Simulation summary

With GGA-PBE, we obtain for La2MgGe2 (space group P4/mbm) a ρ of 5.67 g/cm^3, a ΔE vs. competing phases of -46 meV per atom, a cohesive energy of the solid of 4.25 eV/atom and a density of states at the Fermi energy of 0.42 per eV per atom.
With r2SCAN+U, we obtain for CdVF6 (space group R-3) a calculated bandgap of 1.35 eV.
Calculations on Mn3Be5Zn2S10 (space group P3m1) with r2SCAN+rVV10 yield a V/N of 17.1 Å³/atom.
With r2SCAN+rVV10, we obtain for cubic perovskite YbRbF3 a ΔH_f of -3.60 eV/atom.
Calculations on TaLiOCl4 (space group I-4) with HSE yield a calculated bandgap of 4.17 eV.
With r2SCAN+U, we obtain for VMnO3-I a ρ of 4.81 g/cm^3 and a ΔE vs. competing phases of 13 meV per atom.
Calculations on Eu2HBO3 (space group C2/m) with r2SCAN+rVV10 yield a V/N of 13.1 Å³/atom.
With r²SCAN, we obtain for FeLiK2H6 (space group Fm-3m) a total magnetic moment per atom of 0.00 μB/atom.
Calculations on CuBe2 (space group Fd-3m) with r²SCAN yield a total magnetic moment per atom of 0.00 μB/atom.
Calculations on FeMnF6 (space group P-1) with r²SCAN yield a total magnetic moment per atom of 0.12 μB/atom.
With r²SCAN, we obtain for PbCl2 (space group P42/mnm) a ΔH_f of -1.35 eV/atom. Experiment gives PbCl2 (Pnma) a formation enthalpy of -359.5 kJ/mol (at 298 K).
With GGA-PBE, we obtain for MoSrO3 (space group Pm-3m) a ΔH_f of -2.38 eV/atom.
Calculations on YCa2Si4 (space group P-4m2) with r²SCAN yield a ρ of 3.12 g/cm^3, a cohesive energy of the solid of 4.44 eV/atom and a density of states at the Fermi energy of 0.41 per eV per atom.
With GGA-PBE, we obtain for AlSi7 (space group I-42m) a V/N of 21.2 Å³/atom.
With r2SCAN0, we obtain for BaClF (space group F-43m) a ΔH_f of -3.45 eV/atom.
Calculations on Ti2CSe (space group P63/mmc) with r²SCAN yield a V/N of 13.4 Å³/atom.